formula & symmetry & system & method & remark & result & lab value \\
\hline
AlBNSb & #25 & at 4.5 GPa & PBE+D3(BJ) & - & lattice constant a 2.816 Å; density 5.001 g/cm³; mean distance to the nearest neighbour 1.761 Å; shortest distance from B to its first shell of neighbours 1.333 Å; longest distance from B to its first shell of neighbours 1.506 Å; change in volume -7.672 % & - \\
MgBaSe2 & #166 & at 4 GPa & PBE & - & calculated smallest direct gap 2.095 eV & - \\
cotunnite strontium difluoride & - & +2.4% shear strain between [001] and [010] & PBE & - & energy relative to the unstrained cell 0.168 meV/atom; shear stress 0.145 GPa & - \\
Cu2Pt3Co3 & #160 & - & MACE-MPA-0 (machine-learned potential) & without LO-TO splitting & highest zone-center phonon 243 cm⁻¹ & - \\
CuIn & P4/mmm & - & PW91 & - & density of states within about 0.2 eV of the Fermi level 0.365 states/eV per atom; mean Fermi velocity 11.19 10⁵ m/s & - \\
lanthanum copper oxysulfide & #129 & - & LDA & - & calculated band gap 1.55 eV & optical gap = 3.1 eV (reflectivity) \\
Ga4CuGd & #63 & - & PBE+U & - & magnetic moment 1.19 μB per atom & - \\
TiZrBa2O6 & #225 & at 15 GPa & HSE06 & - & calculated band gap 3.95 eV & TiZrBa2O6 (alloy, Pm-3m) at ambient pressure: band gap = 3.3 eV (diffuse reflectance) \\
Ni5Pd3 & I4/mmm & +0.5% biaxial strain in the (001) plane & PBEsol & - & density of states within about 0.2 eV of the Fermi level 1.698 states/eV per atom; spin polarisation near the Fermi level -79.23 %; largest spin moment on one atom 0.813 μB & - \\
Mn2PCl & #8 & +1.2% biaxial strain in the (001) plane & HSE06 & - & calculated band gap 0.00 eV & - \\
Al2Ga3InN6 & #8 & -1% uniaxial strain along [010] & PBEsol & - & calculated smallest direct gap 1.696 eV & - \\
InF & Fm-3m & - & rVV10 & - & electron effective mass 0.19 electron masses & - \\
ordered NiGe0.5Si0.5 & #8 & - & LDA & - & lattice constant a 11.17 Å; lattice constant b 6.688 Å; lattice constant c 5.196 Å; density 7.464 g/cm³; mean distance to the nearest neighbour 2.270 Å; β of the conventional cell 90.09 ° & - \\
MoHfAg2F12 & #65 & +1% uniaxial strain along [010] & PBE0 & doubtful: the step to a band edge, which was taken from another method's bands, may not hold here & calculated band gap 1.48 eV & - \\
Ge2OS & P-4m2 & - & LDA & - & volume 16.6 Å³ per atom & - \\
PbNaLi2 & #225 & - & PBEsol & - & density of states within about 0.2 eV of the Fermi level 0.422 states/eV per atom; mean Fermi velocity 6.462 10⁵ m/s & - \\